Calculated properties

Pt3Zn3AlSn (space group Amm2), at 12 GPa | PBEsol | calculated band gap: 0.00 eV
CdIn2S4 (cadmium indium sulfide) (space group Fd-3m) | PBE (remark: doubtful: it includes the strain energy of another functional's geometry) | formation energy: -0.58 eV per atom
Mn4NiO5 (space group Amm2) | PBE+U | largest spin moment on one atom: 4.600 μB
Re2AgGa (space group P4/mmm) | PBEsol | formation energy: 0.64 eV per atom
Y2HfSiO7 (space group Cm) | PBE | volume: 14.8 Å³ per atom
Zn3PbO4 (space group R3m) | rev-vdW-DF2 | electron effective mass: 0.17 electron masses
GeSi3O8 (space group P2/m), -1.6% uniaxial strain along [100] | HSE06@PBE | calculated smallest direct gap: 5.991 eV
MnFeAl2 (space group P4/mmm) | SCAN | magnetic moment: 1.18 μB per atom; vs measured: MnFeAl2 (alloy, Pm-3m): saturation moment per atom = 0.44 μB (2 K, SQUID)